crystal & space group & case & method & remark & result & lab value \\
\hline
CaAgAs & P-62m & - & PBEsol & - & length of lattice vector a 7.104 Å; c-axis lattice parameter 4.251 Å; mass per unit volume 5.976 g/cm^3; average nearest-neighbor distance 2.797 Å; mean nearest-neighbour (NN) distance of arsenic for a coordination number of 9 2.886 Å & a = 7.208, c = 4.27 Å (powder XRD) \\
GaAl$_2$Sb$_3$ & P3m1 & Hg substitutional on Al (site 1 of 4), Hg doping level: 6.25% & PBEsol & doubtful: the moment doesn't fit the electron count, so bands are partly filled on this k-mesh & computed ε(lowest unoccupied) − ε(highest occupied) 0.000 eV & - \\